First-principles data

MnCoPt (I4mm, No. 107) by GGA-PBEsol → atomic volume 12.6 Å³ per atom
In₂AlGaN₃As (Amm2, No. 38) by GGA-PBEsol → E_f -0.14 eV per atom
In₂CO (R3̄m, No. 166) by MACE-MPA-0 (machine-learned potential) → atomic volume 14.1 Å³ per atom
CaMgSi₂O₆ diopside, uniaxially strained by -1.5% along [010] by PET-OMat-S (machine-learned potential) → atomic volume 11.3 Å³ per atom; vs experiment: unstrained CaMgSi2O6 (C2/c): volume 10.93 Å³/atom (10 K, diffraction)
CoPd₂NiGe₄ (Pm, No. 6), (001) plane strained biaxially by +2%, remaining dimensions unchanged by r²SCAN+rVV10 → density of states N(E) averaged over approximately E_F ± 0.2 eV 0.322 states/eV per atom
GeSiO4 (Cmmm), -0.5% biaxial strain in the (100) plane by GGA-PBE → ε_s 13.0
ordered Na₀.₅Li₀.₅TaO₃ (Cmmm, No. 65) by r²SCAN (remark: doubtful: it includes the strain energy of another functional's geometry) → E_f -2.89 eV per atom
Li₃PS₄ (I4̄2m, No. 121) by GGA-PBE → orientationally averaged effective hole mass (harmonic average) 1.451 m_0
Cd₂ZnN₂ (I4/mmm, No. 139) by MACE-MPA-0 (machine-learned potential) → modulus of rigidity (Hill average) 25.14 GPa, Hill Young's modulus E_H 69.82 GPa, single-crystal elastic constant C11 172.6 GPa, single-crystal elastic constant C12 88.26 GPa, single-crystal elastic constant C13 57.03 GPa, single-crystal elastic constant C33 190.1 GPa
Pt₂LiIn (P4/mmm, No. 123) by MACE-MPA-0 (machine-learned potential) → atomic volume 16.0 Å³ per atom
HfMgZn₄ (Pmma, No. 51), +1.5% (001) biaxial strain by PET-MAD-S 1.6 (machine-learned potential) → atomic volume 16.3 Å³ per atom
PdNi₃Si₄ (Pm, No. 6), +1.5% (100) biaxial strain by vdW-DF → density of states N(E) averaged over approximately E_F ± 0.2 eV 0.303 states/eV per atom
BiMn2VO7 (Cm), -2% biaxial strain in the (001) plane by PBE+U → maximum spin magnetic moment on a single atom 3.827 Bohr magnetons
TiSe₂O₆ (P2₁/c, No. 14), +1.5% (100) biaxial strain by GGA-PBE → theoretical minimum direct band gap 2.573 eV
Ba₂NiTl₂O₆ (Aea2, No. 41) by PBE+U → atomic volume 16.9 Å³ per atom
Sn₃CuO₄ (P4mm, No. 99) by rVV10 → density of states N(E) averaged over approximately E_F ± 0.2 eV 0.221 states/eV per atom
ZnHgSeTe (R3m), -4.5% biaxial strain in the (10-10) plane by GGA-PBEsol → cell parameter along the c axis 20.38 Å, crystal density 7.227 g cm⁻³, average distance from each atom to its closest neighbor 2.544 Å, minimum first-shell distance around Zn 2.499 Å, largest Zn–ligand distance in the first coordination shell 2.623 Å, perpendicular strain ε_⊥ along the (101̄0) normal 5.027 %
AuAlGa (F4̄3m, No. 216) by r²SCAN (remark: without LO-TO splitting) → maximum zone-center phonon frequency (no LO-TO splitting) 231 cm⁻¹
Cs₂CuNbSe₄ (Fddd, No. 70), [001] axis strained by +4.5%, remaining dimensions unchanged by GGA-PBEsol → theoretical minimum direct band gap 2.002 eV
ordered NbAs₀.₂₅P₀.₇₅ (C2, No. 5) by GGA-PBE → atomic volume 16.4 Å³ per atom
MoReSe4, sheet by DFT-LDA → electron work function 4.56 eV
Ge2SiC (P-4m2), +1% biaxial strain in the (001) plane by PET-MAD-S 1.6 (machine-learned potential) → atomic volume 16.6 Å³ per atom
Ti2NbN3 (I4/mmm), +2.25% biaxial strain in the (001) plane, other dimensions held by GGA-PBEsol → theoretical bandgap 0.00 eV
IrRh (Pmmm, No. 47), uniaxially strained by -1.5% along [001] by WC → density of states N(E) averaged over approximately E_F ± 0.2 eV 1.105 states/eV per atom
Pb₃Ge₇ (Cm, No. 8) by rev-vdW-DF2 (remark: doubtful: it includes the strain energy of another functional's geometry) → E_f 0.19 eV per atom
RuSi₂ (Fm3̄m, No. 225), fixed NiSi₂ cell by GGA-PBE → density of states N(E) averaged over approximately E_F ± 0.2 eV 0.636 states/eV per atom, average electron speed at the Fermi level 6.351 10⁵ m/s
AuPdSn2 (P-3m1), on the lattice of AuCuSn2 by DFT-LDA → density of states N(E) averaged over approximately E_F ± 0.2 eV 0.475 states/eV per atom, average electron speed at the Fermi level 7.958 10⁵ m/s
Ta₂S₅ (Cmmm, No. 65) by GGA-PBE → E_f -0.64 eV per atom
Pt₄Tl₂Bi₃Br₃, sheet, fixed Pt₄Tl₂Bi₃I₃ cell by vdW-DF-cx → theoretical bandgap 1.17 eV
ordered W₀.₈Mo₀.₂N (P6̄m2, No. 187), (0001) plane strained biaxially by +2%, remaining dimensions unchanged by GGA-PBE → density of states N(E) averaged over approximately E_F ± 0.2 eV 0.564 states/eV per atom, strain energy per atom 20.16 meV atom⁻¹, mean in-plane stress σ_∥ (positive = tensile) 14.71 GPa
Mg3ZnF8 (C2/m) by SevenNet-l3i5 (machine-learned potential) → E_f -3.27 eV per atom
B2 AuMg (Pm3̄m, No. 221) by PET-OMAD-S (machine-learned potential) → atomic volume 17.2 Å³ per atom; vs experiment: volume 17.31 Å³/atom (diffraction)